Computed values

MEAM (force field) predicts that Mn$_3$Co$_3$Ni$_4$ [P4mm, No. 99] has a Hill shear modulus of 70.73 GPa, a modulus of elasticity (Hill average) of 187.3 GPa, an elastic modulus C$_{11}$ of 293.1 GPa, an elastic modulus C$_{12}$ of 97.16 GPa, an elastic modulus C$_{13}$ of 144.4 GPa and an elastic modulus C$_{33}$ of 243.1 GPa. PET-OMat-S+D3(BJ) (machine-learned potential) predicts that wurtzite InP [P63mc] has a Hill shear modulus of 31.09 GPa, a modulus of elasticity (Hill average) of 80.19 GPa, an elastic modulus C$_{11}$ of 107.6 GPa, an elastic modulus C$_{12}$ of 48.29 GPa, an elastic modulus C$_{13}$ of 32.87 GPa and an elastic modulus C$_{33}$ of 129.1 GPa. In the lab, InP (F-43m) shows a shear modulus of 33 GPa. In the lab, InP (zincblende, F-43m) shows a Young's modulus of 92 GPa (single crystal, 300 K, any direction within (111) plane, derived from measured elastic constants, ultrasound velocity). EAM (force field) gives FeCoAu [Pmm2, No. 25] a Hill shear modulus of 43.69 GPa and a modulus of elasticity (Hill average) of 120.0 GPa. PBE+D3 gives t-tellurium a Hill shear modulus of 22.71 GPa, a modulus of elasticity (Hill average) of 55.47 GPa, an elastic modulus C$_{11}$ of 52.23 GPa, an elastic modulus C$_{12}$ of 11.65 GPa, an elastic modulus C$_{13}$ of 27.58 GPa and an elastic modulus C$_{33}$ of 74.92 GPa. Measurements on it find a shear modulus of 16 GPa (trigonal), a Young's modulus of 40 GPa (hexagonal), a C11 of 34.4 GPa (trigonal, single crystal, 298 K), a C12 of 9 GPa (single crystal, 293 K, ultrasonic), a C13 of 24.9 GPa (single crystal) and a C33 of 71.7 GPa (single crystal). PBEsol predicts that YInN2 [P4/mmm] has a Hill shear modulus of 107.8 GPa, a modulus of elasticity (Hill average) of 265.9 GPa, an elastic modulus C$_{11}$ of 320.9 GPa, an elastic modulus C$_{12}$ of 79.53 GPa, an elastic modulus C$_{13}$ of 98.65 GPa and an elastic modulus C$_{33}$ of 300.7 GPa. SevenNet-l3i5+D3(BJ) (machine-learned potential) gives Li$_2$YBiS$_4$ [C2/m, No. 12] a Hill shear modulus of 26.98 GPa, a modulus of elasticity (Hill average) of 68.85 GPa, a ν$_{VRH}$ of 0.276, a longitudinal sound velocity v$_l$ (polycrystalline) of 4.373 km/s, an isotropic aggregate V$_S$ of 2.433 km/s and a θ$_D$^el of 297.0 K. GFN1-xTB (tight binding) gives wurtzite gallium monoarsenide [P6$_3$mc, No. 186] a Hill shear modulus of 28.91 GPa, a modulus of elasticity (Hill average) of 73.67 GPa, an elastic modulus C$_{11}$ of 96.61 GPa, an elastic modulus C$_{12}$ of 36.65 GPa, an elastic modulus C$_{13}$ of 26.46 GPa and an elastic modulus C$_{33}$ of 117.3 GPa. Experiment gives GaAs (F-43m) a shear modulus of 46.6 GPa and a Young's modulus of 119 GPa (single crystal). PET-OMat-S (machine-learned potential) gives TiTaRu2 [P2/m] a Hill shear modulus of 45.85 GPa, a modulus of elasticity (Hill average) of 128.0 GPa, a ν$_{VRH}$ of 0.396, a longitudinal sound velocity v$_l$ (polycrystalline) of 4.857 km/s, an isotropic aggregate V$_S$ of 2.017 km/s and a θ$_D$^el of 270.3 K. MACE-MPA-0 (machine-learned potential) gives ZrS2O6 [Pa-3] a Hill shear modulus of 17.07 GPa, a modulus of elasticity (Hill average) of 46.98 GPa, an elastic modulus C$_{11}$ of 76.77 GPa, an elastic modulus C$_{12}$ of 56.25 GPa and an elastic modulus C$_{44}$ of 24.02 GPa. r2SCAN predicts that SnSi$_7$ [P$\bar{4}$3m, No. 215] has a Hill shear modulus of 60.18 GPa, a modulus of elasticity (Hill average) of 146.8 GPa, an elastic modulus C$_{11}$ of 148.7 GPa, an elastic modulus C$_{12}$ of 56.38 GPa and an elastic modulus C$_{44}$ of 71.89 GPa. MACE-MPA-0 (machine-learned potential) gives Mg2CdZn3O6 [P3m1] a Hill shear modulus of 33.63 GPa, a modulus of elasticity (Hill average) of 91.82 GPa, an elastic modulus C$_{11}$ of 161.3 GPa, an elastic modulus C$_{12}$ of 90.66 GPa, an elastic modulus C$_{13}$ of 85.84 GPa and an elastic modulus C$_{33}$ of 174.1 GPa. GFN1-xTB (tight binding) predicts that Ga4Al3P7 [R3m] has a Hill shear modulus of 36.84 GPa, a modulus of elasticity (Hill average) of 93.82 GPa, an elastic modulus C$_{11}$ of 125.1 GPa, an elastic modulus C$_{12}$ of 45.45 GPa, an elastic modulus C$_{13}$ of 37.69 GPa and an elastic modulus C$_{33}$ of 128.7 GPa. SevenNet-l3i5 (machine-learned potential) predicts that HfWN$_2$ [P$\bar{6}$, No. 174] has a Hill shear modulus of 86.35 GPa, a modulus of elasticity (Hill average) of 235.6 GPa, an elastic modulus C$_{11}$ of 388.2 GPa, an elastic modulus C$_{12}$ of 278.9 GPa, an elastic modulus C$_{13}$ of 204.0 GPa and an elastic modulus C$_{33}$ of 458.2 GPa. r2SCAN gives SnSiO4 [P-421m] a Hill shear modulus of 141.4 GPa, a modulus of elasticity (Hill average) of 355.7 GPa, an elastic modulus C$_{11}$ of 324.6 GPa, an elastic modulus C$_{12}$ of 176.3 GPa, an elastic modulus C$_{13}$ of 169.0 GPa and an elastic modulus C$_{33}$ of 594.1 GPa. SevenNet-l3i5 (machine-learned potential) predicts that Sc2AlN3 [P-3m1] has a Hill shear modulus of 104.3 GPa, a modulus of elasticity (Hill average) of 267.5 GPa, an elastic modulus C$_{11}$ of 369.9 GPa, an elastic modulus C$_{12}$ of 144.2 GPa, an elastic modulus C$_{13}$ of 92.88 GPa and an elastic modulus C$_{33}$ of 436.8 GPa. PBE predicts that InSc$_2$N$_3$ [Immm, No. 71] (using the YSc$_2$N$_3$ cell parameters) has a Hill shear modulus of 97.97 GPa and a modulus of elasticity (Hill average) of 241.0 GPa. MACE-MPA-0 (machine-learned potential) predicts that SrO2 [I4/mmm] has a Hill shear modulus of 40.38 GPa, a modulus of elasticity (Hill average) of 104.2 GPa, an elastic modulus C$_{11}$ of 151.8 GPa, an elastic modulus C$_{12}$ of 52.55 GPa, an elastic modulus C$_{13}$ of 48.72 GPa and an elastic modulus C$_{33}$ of 142.3 GPa. PET-OMat-S (machine-learned potential) gives Ga$_2$AlP$_2$As [Imm2, No. 44] a Hill shear modulus of 45.23 GPa and a modulus of elasticity (Hill average) of 112.2 GPa. SevenNet-0 (machine-learned potential) gives Hf$_6$TiC$_7$ [R$\bar{3}$m, No. 166] a Hill shear modulus of 147.7 GPa, a modulus of elasticity (Hill average) of 370.3 GPa, an elastic modulus C$_{11}$ of 444.1 GPa, an elastic modulus C$_{12}$ of 145.3 GPa, an elastic modulus C$_{13}$ of 169.9 GPa and an elastic modulus C$_{33}$ of 399.5 GPa. r2SCAN+D3(BJ) predicts that ZrSe2 [Pca21] has a Hill shear modulus of 37.26 GPa, a modulus of elasticity (Hill average) of 96.97 GPa, a ΔE (vs. P21/c phase) of 37.22 meV/atom, a ν$_{VRH}$ of 0.301 and a longitudinal sound velocity v$_l$ (polycrystalline) of 4.670 km/s. PET-OMat-S (machine-learned potential) predicts that SrCaAlTaO$_6$ [F$\bar{4}$3m, No. 216] has a Hill shear modulus of 99.72 GPa, a modulus of elasticity (Hill average) of 250.8 GPa, an elastic modulus C$_{11}$ of 300.1 GPa, an elastic modulus C$_{12}$ of 108.6 GPa, an elastic modulus C$_{44}$ of 102.4 GPa and a ν$_{VRH}$ of 0.258. PET-OMat-S (machine-learned potential) gives CoPdNi$_2$Si$_8$ [Cm, No. 8] a Hill shear modulus of 36.25 GPa, a modulus of elasticity (Hill average) of 100.4 GPa, a ν$_{VRH}$ of 0.385, a longitudinal sound velocity v$_l$ (polycrystalline) of 6.171 km/s, an isotropic aggregate V$_S$ of 2.669 km/s and a θ$_D$^el of 374.3 K. PET-OMat-S (machine-learned potential) gives ThRu$_3$Si$_2$ [P6/mmm, No. 191] a Hill shear modulus of 102.5 GPa, a modulus of elasticity (Hill average) of 261.6 GPa, an elastic modulus C$_{11}$ of 326.9 GPa, an elastic modulus C$_{12}$ of 107.9 GPa, an elastic modulus C$_{13}$ of 137.5 GPa and an elastic modulus C$_{33}$ of 329.4 GPa. SevenNet-l3i5+D3(BJ) (machine-learned potential) predicts that HgMg7S6Se2 [Cm] has a Hill shear modulus of 15.93 GPa and a modulus of elasticity (Hill average) of 43.63 GPa. PET-OMat-S (machine-learned potential) predicts that Li$_2$VNbSe$_6$ [P4/m, No. 83] has a Hill shear modulus of 7.99 GPa, a modulus of elasticity (Hill average) of 22.90 GPa, an elastic modulus C$_{11}$ of 65.30 GPa, an elastic modulus C$_{12}$ of 43.01 GPa, an elastic modulus C$_{13}$ of 48.66 GPa and an elastic modulus C$_{33}$ of 120.5 GPa. PET-MAD-S 1.6 (machine-learned potential) predicts that zirconium(IV) carbide [F$\bar{4}$3m, No. 216] (using the TiC cell parameters) has a Hill shear modulus of 33.64 GPa, a modulus of elasticity (Hill average) of 97.53 GPa, an elastic modulus C$_{11}$ of 348.0 GPa, an elastic modulus C$_{12}$ of 310.9 GPa and an elastic modulus C$_{44}$ of 50.12 GPa. When unstrained ZrC (cubic, Fm-3m) is measured, the shear modulus is 170 GPa (293 K, polycrystal average from single-crystal data) and the Young's modulus is 414 GPa. MACE-MPA-0 (machine-learned potential) predicts that Zr$_2$PtNiSn$_2$ [R3m, No. 160] has a Hill shear modulus of 58.97 GPa, a modulus of elasticity (Hill average) of 154.3 GPa, an elastic modulus C$_{11}$ of 214.6 GPa, an elastic modulus C$_{12}$ of 99.44 GPa, an elastic modulus C$_{13}$ of 90.39 GPa and an elastic modulus C$_{33}$ of 218.8 GPa. MACE-MPA-0 (machine-learned potential) predicts that CdSc$_2$S$_4$ [Ama2, No. 40] has a Hill shear modulus of 24.81 GPa, a modulus of elasticity (Hill average) of 65.25 GPa, a largest normal-mode wavenumber at the simulation cell's Brillouin-zone center of 363.7 cm^-1, an energy relative to the I$\bar{4}$ ordering of -38.19 meV/atom, a ν$_{VRH}$ of 0.315 and a longitudinal sound velocity v$_l$ (polycrystalline) of 5.189 km/s. PBE gives Al4P3N [Amm2] (remark: doubtful) a Hill shear modulus of 46.94 GPa, a modulus of elasticity (Hill average) of 120.5 GPa, a ν$_{VRH}$ of 0.284, an empirical Vickers hardness estimate of 7.088 GPa, a longitudinal sound velocity v$_l$ (polycrystalline) of 7.894 km/s and an isotropic aggregate V$_S$ of 4.337 km/s. PET-OMat-S (machine-learned potential) gives Ta$_2$W$_2$GeSi$_7$ [Imm2, No. 44] a Hill shear modulus of 141.7 GPa, a modulus of elasticity (Hill average) of 339.2 GPa, a ν$_{VRH}$ of 0.197, a longitudinal sound velocity v$_l$ (polycrystalline) of 6.258 km/s, an isotropic aggregate V$_S$ of 3.844 km/s and a θ$_D$^el of 518.9 K. PET-OMAD-S+D3(BJ) (machine-learned potential) gives BeCl2 [P-3m1] a Hill shear modulus of 16.03 GPa, a modulus of elasticity (Hill average) of 41.48 GPa, a ΔE (vs. Ibam phase) of 178.8 meV/atom and a ν$_{VRH}$ of 0.294. SevenNet-0 (machine-learned potential) gives Cd$_2$AsCl [P3m1, No. 156] a Hill shear modulus of 7.18 GPa, a modulus of elasticity (Hill average) of 19.66 GPa, an elastic modulus C$_{11}$ of 51.37 GPa, an elastic modulus C$_{12}$ of 35.92 GPa, an elastic modulus C$_{13}$ of 12.52 GPa and an elastic modulus C$_{33}$ of 26.17 GPa.